Simulation summary

According to RPBE, Ge2Si3 (C2/m) (+1.2% biaxial strain in the (001) plane) has a computed minimum direct band gap of 0.839 eV.
According to PBEsol, TaSiC2 (P6_3mc, No. 186) (+1.5% uniaxial strain parallel to [1-100]) has a density of states within about 0.2 eV of the Fermi energy of 0.360 states/eV per atom.
According to PET-OMat-S (machine-learned potential), arsenopyrite-type CoSb2 has a mean atomic volume of 20.4 Å³/atom.
At the HSE06 level, wurtzite GaP (P63mc) shows a computed electronic band gap of 1.99 eV. As measured, GaP (P63mc) has a band gap of 2.19 eV (nanostructure, film, 10 K, photoluminescence excitation).
At the r2SCAN level, NiCoRu (I4mm, No. 107) (remark: doubtful) shows a magnetization M of 0.87 μ_B/atom.
According to PBE, SnSiC2 (P-4m2) has a mean atomic volume of 13.2 Å³/atom.
According to PBE+U, Sn6Fe2Mn4Gd (Cmm2, No. 35) has a formation energy per atom of -0.11 eV/atom.
At the PBE+D4 level, AlCuCl4 (P2/m, No. 10) (+2.4% uniaxial strain parallel to [100]) shows a strain energy per atom of 0.854 meV/atom and a uniaxial tensile stress (negative in compression) of 0.515 GPa.
According to PBE, PbTi2Ba3O9 (Amm2, No. 38) (pressurized to 16 GPa) (remark: doubtful) has a mh* (harmonic average over directions) of 1.329 m₀.
At the PBEsol level, Y4PS3 (Pm-3m, No. 221) shows a density of states within about 0.2 eV of the Fermi energy of 0.350 states/eV per atom, a Voigt–Reuss–Hill shear modulus of 60.31 GPa, a Hill Young's modulus EH of 151.4 GPa, a stiffness matrix element C11 of 255.6 GPa, a stiffness matrix element C12 of 26.74 GPa and a stiffness matrix element C44 of 38.12 GPa.
According to SCAN, stishovite (SiO2) (remark: doubtful: it includes the strain energy of another functional's geometry) has a relative energy vs. the P3121 polymorph of 114.6 meV/atom.
According to PET-OMAD-S (machine-learned potential), wurtzite InSb (P63mc) (-1% biaxial strain in the (0001) plane) has a mean atomic volume of 34.1 Å³/atom. Measurements on unstrained InSb (F-43m) find a volume of 34.12 Å³/atom (diffraction).